CdIn4Sb4S (space group R3m) | HSE06 | calculated minimum vertical gap between the valence and conduction bands 0.24 eV | calculated E_gap with SO coupling 0.00 eV
AgMg2F5 (space group Cmcm) | HSE06 | calculated minimum vertical gap between the valence and conduction bands 4.33 eV | mass per unit volume 4.11 g/cm^3 | E_compound − E_competing phases 37 meV/atom
Sc₂Sr₂O₅ (space group #12) | HSE06 | calculated minimum vertical gap between the valence and conduction bands 5.29 eV
ZrSrO₃ (space group #62) | HSE06 | calculated minimum vertical gap between the valence and conduction bands 5.34 eV
AlSiCN (space group #25) | HSE06 | calculated minimum vertical gap between the valence and conduction bands 1.99 eV
CdMg₂TeSe₂ (space group #36) | HSE06 | calculated minimum vertical gap between the valence and conduction bands 2.77 eV
Cu₂SiS₃ (space group #14) | r²SCAN | calculated minimum vertical gap between the valence and conduction bands 1.86 eV [measured: Cu2SiS3 (Cc): band gap = 2.56 eV (powder)]
Bi₂Ra₃O₆ (space group #139) | HSE06 | calculated minimum vertical gap between the valence and conduction bands 1.86 eV
TiV2O4 (space group Fd-3m) | PBE0 | calculated minimum vertical gap between the valence and conduction bands 3.03 eV | mass per unit volume 4.63 g/cm^3 | E_compound − E_competing phases -11 meV/atom
C₁₆H₁₂N₂ClF (space group #2) | HSE06+D3 | calculated minimum vertical gap between the valence and conduction bands 2.72 eV | mass per unit volume 1.44 g/cm^3 | E_compound − E_competing phases 272 meV/atom
beta-NaN₃ | HSE06 | calculated minimum vertical gap between the valence and conduction bands 5.81 eV
ordered Sn₀.₅Ge₀.₅O₂ (space group #65) | HSE06 | calculated minimum vertical gap between the valence and conduction bands 2.97 eV | calculated E_gap with SO coupling 2.97 eV
Si₂BP (space group #17) | HSE06 | calculated minimum vertical gap between the valence and conduction bands 0.51 eV
ordered In₀.₇₅Al₀.₂₅N (space group #8) | HSE06 | calculated minimum vertical gap between the valence and conduction bands 1.41 eV | calculated E_gap with SO coupling 1.41 eV
ZnCd₂S₃ (space group #44) | HSE06 | calculated minimum vertical gap between the valence and conduction bands 2.37 eV | calculated E_gap with SO coupling 2.35 eV
HfCa₂O₄ (space group #55) | HSE06 | calculated minimum vertical gap between the valence and conduction bands 5.47 eV